## ZrPdS4 (space group No. 10), +2.4% biaxial strain parallel to (100)
B3LYP results
calculated lowest direct bandgap: 1.515 eV

## SnPtS2Se2 (space group No. 6)
GW (G0W0 from PBE) results
calculated lowest direct bandgap: 1.051 eV

## Pb3HfTi2O9 (space group P-3m1)
DFT-HSE06 results
calculated lowest direct bandgap: 3.514 eV

## Al4As3Sb (space group No. 160)
r2SCANh results
calculated lowest direct bandgap: 1.546 eV

## Ga2AlP3 (space group No. 156), ordered P3m1 structure with 33% unlike-atom pairs
HSE06@PBE results
calculated lowest direct bandgap: 2.357 eV

## KI (space group No. 225)
DFT-PBE results
calculated lowest direct bandgap: 3.852 eV
lab value: band gap = 6.2 eV (B1 (NaCl-type))

## Zn3STe2 (space group No. 119)
LAK results
calculated lowest direct bandgap: 1.724 eV

## Sc5YN6 (space group P2/m)
HSEsol results
calculated lowest direct bandgap: 0.803 eV

## K2ClI (space group No. 123), under 1 GPa pressure
GW (G0W0 from PBE) results
calculated lowest direct bandgap: 5.670 eV

## MgCd4S5 (space group No. 119)
DFT-PBEsol results
calculated lowest direct bandgap: 1.346 eV

## Hf2SnSiO8 (space group No. 2), -1% biaxial strain parallel to (010)
HSE06@PBE results
calculated lowest direct bandgap: 4.938 eV

## orthorhombic BaTiO3, +2% biaxial strain parallel to (010)
GW (G0W0 from PBE) results
calculated lowest direct bandgap: 4.119 eV
lab value: unstrained BaTiO3 (tetragonal, P4mm): smallest direct gap = 3.05 eV (single crystal, 298 K, from k^2 extrapolation, optical absorption edge)

## TaSbO5 (space group No. 6)
GW (G0W0 from PBE) results
calculated lowest direct bandgap: 3.336 eV

## ScBiAl2O6 (space group No. 123), with the lattice vectors of LuBiAl2O6
DFT-PBEsol results
calculated lowest direct bandgap: 2.592 eV

## SiC5 (space group No. 156)
DFT-r2SCAN results
calculated lowest direct bandgap: 3.663 eV

## Ba3GeO4 (space group No. 221)
DFT-PBEsol results
calculated lowest direct bandgap: 1.538 eV

## ZrTiCo2Sb2 (space group No. 115)
HSE03 results
calculated lowest direct bandgap: 1.298 eV

## Hf3ZrO8 (space group Amm2), +1% uniaxial strain along [001]
GLLB-SC results
calculated lowest direct bandgap: 7.731 eV

## SnSi3 (space group No. 160), [11-20] axis strained uniaxially by +0.5%
DFT-HSE06 results
calculated lowest direct bandgap: 0.925 eV

## ScBN2 (space group No. 160)
HSE03 results
calculated lowest direct bandgap: 3.656 eV

## MgZn4CdO6 (space group C2)
DFT-PBEsol results
calculated lowest direct bandgap: 0.697 eV

## Ge2Sc2Te5 (space group No. 164)
DFT-PBE results
calculated lowest direct bandgap: 0.555 eV

## SnGe2SiO8 (space group No. 12), (001) plane strained biaxially by +1%, remaining dimensions unchanged
HSE06@PBE results
calculated lowest direct bandgap: 3.528 eV

## AlVC2 (space group No. 186)
DFT-PBEsol results
calculated lowest direct bandgap: 0.816 eV

## TaNbO5 (space group No. 6)
HSE06@PBE results
calculated lowest direct bandgap: 4.269 eV

## MgZn2O3 (space group No. 156)
r2SCAN0 results
calculated lowest direct bandgap: 3.922 eV
lab value: MgZn2O3 (alloy, P63mc): band gap = 3.99 eV (film, optical transmission)

## BiSbO4 (space group No. 65), uniaxial [010] strain of +2.4%, laterally clamped
GW (G0W0 from PBE) results
calculated lowest direct bandgap: 2.754 eV

## NaMgAs (space group No. 129), [100] axis strained uniaxially by -1%
GW (G0W0 from PBE) results
calculated lowest direct bandgap: 1.851 eV

## SrHfO3 (space group No. 127), -4.5% biaxial strain parallel to (110)
PBE0@PBE results
calculated lowest direct bandgap: 6.111 eV
lab value: SrHfO3 (Pnma): band gap = 6.1 eV (film, spectroscopic ellipsometry)

## LiMg6InO8 (space group No. 123), +0.75% biaxial strain parallel to (110)
LAK results
calculated lowest direct bandgap: 3.454 eV

## Mg3B2O6 (space group No. 58), -4.5% biaxial strain parallel to (010)
PBE+D3(BJ) results
calculated lowest direct bandgap: 5.874 eV

## Cd2SeTe (space group R3m), +3% biaxial strain in the (0001) plane, other dimensions held
HSEsol results
calculated lowest direct bandgap: 0.927 eV